zinc-blende ZnS in F-43m by r2SCAN meta-GGA → average volume per atom 20 Å^3/atom [lab value: volume 19.78 Å³/atom (diffraction)]
ordered MoSe0.5S1.5 in P3m1, #156, +1.6% (0001) biaxial strain by rev-vdW-DF2 → a-axis length 3.251 Å, unit-cell parameter c 12.41 Å, density ρ 5.366 g/cm3, mean NN distance 2.444 Å, shortest bond length from Mo to its first coordination sphere 2.420 Å, maximum distance from Mo to its first-shell neighbors 2.537 Å
Cd1 Hg1 S1 Te1 in R3m, #160 by MACE-MPA-0 (machine-learned potential) → formation energy per atom -0.3 eV atom⁻¹
C1 O4 Si1 in C2, #5, at p = 7.5 GPa by DFT (PBEsol) (remark: doubtful) → mh* (harmonic average over directions) 6.223 m_0
Al1 Cu1 Hf1 O6 Ti1 in R3, #146 by RPBE → computed bandgap energy 1.1 eV
Hf1 S4 Sn1 in P-3m1, #164 by LDA (VWN) → effective mass of electrons 0.43 m_0
Mn2PtNiSb2 in P-62m by SCAN → N(E) within ~0.4 eV of EF 0.421 states/eV per atom, electron spin polarization in an energy window around EF 0.21 %, largest local spin magnetic moment μ_spin 4.047 μ_B
PbSiC2 in P3m1 by HSE06@PBE → computed direct band gap 0.938 eV
orthorhombic SiSe2, +1.5% (001) biaxial strain, out-of-plane dimension fixed by r2SCAN+D3(BJ) → lowest Γ-point phonon frequency excluding acoustic modes (imaginary reported as negative) 46.52 cm-1
TlFePO4 in C2/c by r2SCAN meta-GGA → total magnetic moment per atom 0.0 μB/atom
Ga4P3As in Amm2 by GW (G0W0 from PBE) → computed direct band gap 2.057 eV
Sb2 Se2 Te1, 2D slab, ε_biax = -1.5% in plane by SevenNet-0 (machine-learned potential) (remark: without LO-TO splitting) → highest-frequency Γ mode without LO–TO splitting 180 cm-1
ordered W0.5Mo0.5O3 in P4cc, #103, -2% (110) biaxial strain by DFT (PBEsol) (remark: doubtful) → effective mass of electrons 0.26 m_0
Li2 Nb1 O6 V1 in Fm-3m, #225 by LDA+U (remark: doubtful) → effective mass of electrons 0.40 m_0
Cs2PtAuO6 in Fm-3m, at 15 GPa by DFT (PBEsol) → N(E) within ~0.2 eV of EF 0.957 states/eV per atom
Ba3 O9 Sn1 Ti2 in P4/mmm, #123, -1% (100) biaxial strain by rigid-ion Morse (force field) → average volume per atom 13 Å^3/atom
Pt1 Se4 Ti1 in P-3m1, #164, -2% (0001) biaxial strain by GFN1-xTB (tight binding) (remark: doubtful: it relaxed to a cell whose proportions differ from the given one's by over 8%) → average volume per atom 18 Å^3/atom
K2NaBiF6 in P4/mmm, at 6 GPa by AM05 → computed bandgap energy 3.2 eV
Bi1 O6 Ru2 Sc1 in R3, #146 by DFT (PBE) → formation energy per atom -1.5 eV atom⁻¹
Hf2 O8 Sc1 Ta1 in I-4, #82 by DFT (PBEsol) → average volume per atom 11 Å^3/atom
Ba2 O6 Sn1 Ti1 in P4/mmm, #123, [100] axis strained uniaxially by +0.75% by DFT (PBEsol) → average volume per atom 13 Å^3/atom
Ge2 Hf1 Ni1 Si2 in C2, #5, at p = 5 GPa by DFT-LDA → N(E) within ~0.2 eV of EF 0.533 states/eV per atom
Ba2 O6 Ru1 Ta1 in P4/mmm, #123, [100] axis strained uniaxially by -3% by r2SCAN meta-GGA → N(E) within ~0.2 eV of EF 0.181 states/eV per atom, electron spin polarization in an energy window around EF -73.18 %, largest local spin magnetic moment μ_spin 0.810 μ_B, total energy per atom referenced to zero strain 11.51 meV/atom, tension-positive uniaxial stress -8.992 GPa
ordered TlCl0.5I0.5, 2D slab by rSCAN → computed bandgap energy 2.6 eV